DFT results

Calculations on cubic boron arsenide (F-43m, no. 216) (5 GPa) with DFT-PBEsol yield an a-axis length of 4.716 Å, a density of 5.429 g/cc, an avg. NN distance rNN of 2.042 Å, a shortest bond length from As to its first coordination sphere of 2.042 Å, a maximum first-shell As–neighbour separation r_max of 2.042 Å and a relative volume variation of -3.270 %. Experiment gives BAs (cubic, F-43m) at ambient pressure a = 4.777 Å (298 K). Experiment gives BAs (zincblende, F-43m) at ambient pressure a density of 5.22 g/cm³ (300 K).
Calculations on O3-NaRhO2 (under biaxial strain of +3% in the (0001) plane) with DFT-PBEsol yield an a-axis length of 3.220 Å, a unit cell dimension c of 14.88 Å, a density of 5.886 g/cc, an avg. NN distance rNN of 2.167 Å, a shortest bond length from O to its first coordination sphere of 2.085 Å and a maximum first-shell O–neighbour separation r_max of 2.085 Å. Experiment gives unstrained NaRhO2 (R-3m) a = 3.097, c = 15.527 Å (diffraction).
With DFT-PBEsol, we obtain for AlB2-type scandium diboride (15 GPa) an a-axis length of 3.067 Å, a unit cell dimension c of 3.397 Å, a density of 3.995 g/cc, an avg. NN distance rNN of 1.998 Å, a shortest bond length from B to its first coordination sphere of 1.771 Å and a maximum first-shell B–neighbour separation r_max of 1.771 Å. When ScB2 (hexagonal, P6/mmm) at ambient pressure is measured, a = 3.146, c = 3.518 Å and the density is 3.67 g/cm³.
Calculations on tetragonal TiTaNbAl5 (P4/mmm, no. 123) with DFT-r2SCAN yield an a-axis length of 3.945 Å, a unit cell dimension c of 8.285 Å, a density of 5.881 g/cc and an avg. NN distance rNN of 2.790 Å.
Calculations on rhombohedral AlBNAs (R3m, no. 160) (under biaxial strain of -2% in the (0001) plane) with DFT-PBEsol yield an a-axis length of 3.186 Å, a unit cell dimension c of 16.36 Å, a density of 4.389 g/cc, an avg. NN distance rNN of 1.775 Å, a shortest bond length from N to its first coordination sphere of 1.577 Å and a maximum first-shell N–neighbour separation r_max of 1.577 Å.
With DFT-PBEsol, we obtain for tetragonal HfSiS (P4/nmm, no. 129) an a-axis length of 3.498 Å, a unit cell dimension c of 7.920 Å, a density of 8.177 g/cc and an avg. NN distance rNN of 2.574 Å. Experimentally, HfSiS (P4/nmm) has a = 3.52, c = 8 Å (tetragonal PbFCl type).
With DFT-r2SCAN, we obtain for TiMoN2 (Imm2) (-2.4% biaxial strain in the (001) plane) an a-axis length of 2.734 Å, a unit cell dimension b of 2.744 Å, a unit cell dimension c of 10.08 Å, a density of 7.543 g/cc, an avg. NN distance rNN of 2.115 Å and a shortest bond length from Ti to its first coordination sphere of 2.100 Å.
With DFT-PBEsol, we obtain for α-lithium oxide an a-axis length of 4.586 Å, a density of 2.058 g/cc and an avg. NN distance rNN of 1.986 Å. Experimentally, it has a = 4.628 Å (antifluorite) and a density of 2013 kg/m³ (298 K).
Calculations on tetragonal Ge3Si (P-4m2, no. 115) with DFT-r2SCAN yield an a-axis length of 3.967 Å, a unit cell dimension c of 5.607 Å, a density of 4.630 g/cc and an avg. NN distance rNN of 2.419 Å.
With DFT-PBEsol, we obtain for cubic diamond (carbon) (5 GPa) an a-axis length of 3.541 Å, a density of 3.594 g/cc, an avg. NN distance rNN of 1.533 Å, a shortest bond length from C to its first coordination sphere of 1.533 Å, a maximum first-shell C–neighbour separation r_max of 1.533 Å and a relative volume variation of -1.083 %. Experimentally, C (diamond (bort), Fd-3m) at ambient pressure has a density of 3.5 g/cm³. Experimentally, C (diamond, Fd-3m) at ambient pressure has a = 3.567 Å (298 K, natural specimen, X-ray diffraction).
With DFT-PBEsol, we obtain for shandite Ni3Sn2S2 (+1.2% strain applied along the [0001] axis) an a-axis length of 5.402 Å, a unit cell dimension c of 13.19 Å, a density of 7.140 g/cc, an avg. NN distance rNN of 2.319 Å, a shortest bond length from Sn to its first coordination sphere of 2.695 Å and a maximum first-shell Sn–neighbour separation r_max of 2.889 Å. As measured, unstrained Ni3Sn2S2 (R-3m) has a = 5.465, c = 13.196 Å (powder X-ray diffraction). As measured, unstrained Ni3Sn2S2 (rhombohedral, R-3m) has a density of 6.97 g/cm³ (calculated from X-ray cell).
Calculations on In (I4/mmm) (+0.5% biaxial strain in the (110) plane) with DFT-PBEsol yield an a-axis length of 3.375 Å, a unit cell dimension c of 4.514 Å, a density of 7.415 g/cc, an avg. NN distance rNN of 3.276 Å, a shortest bond length from In to its first coordination sphere of 3.276 Å and a maximum first-shell In–neighbour separation r_max of 3.375 Å. When unstrained In (distorted fcc, I4/mmm) is measured, the density is 7.3 g/cm³. When unstrained In (tetragonal, I4/mmm) is measured, a = 3.252, c = 4.946 Å (299 K).
Calculations on zinc blende ZnO (6 GPa) with DFT-PBEsol yield an a-axis length of 4.494 Å, a density of 5.955 g/cc, an avg. NN distance rNN of 1.946 Å, a shortest bond length from Zn to its first coordination sphere of 1.946 Å, a maximum first-shell Zn–neighbour separation r_max of 1.946 Å and a relative volume variation of -3.678 %. Experimentally, ZnO (P63mc) at ambient pressure has a density of 5.6 g/cm³ (pigment). Experimentally, ZnO (zinc-blende, F-43m) at ambient pressure has a = 4.47 Å.
With DFT-PBEsol, we obtain for trigonal AlBN2 (P3m1, no. 156) an a-axis length of 2.851 Å, a unit cell dimension c of 4.669 Å, a density of 3.324 g/cc and an avg. NN distance rNN of 1.641 Å.
Calculations on CuAl2-type AgIn2 with DFT-PBEsol yield an a-axis length of 6.791 Å, a unit cell dimension c of 5.667 Å, a density of 8.578 g/cc and an avg. NN distance rNN of 2.900 Å. Experimentally, AgIn2 (I4/mcm) has a = 6.883, c = 5.615 Å (CuAl2 type).
With DFT-PBEsol, we obtain for Al2PAs (P3m1) (+2.4% biaxial strain in the (11-20) plane) an a-axis length of 3.990 Å, a unit cell dimension c of 6.618 Å, a density of 2.966 g/cc, an avg. NN distance rNN of 2.420 Å, a shortest bond length from P to its first coordination sphere of 2.407 Å and a maximum first-shell P–neighbour separation r_max of 2.432 Å.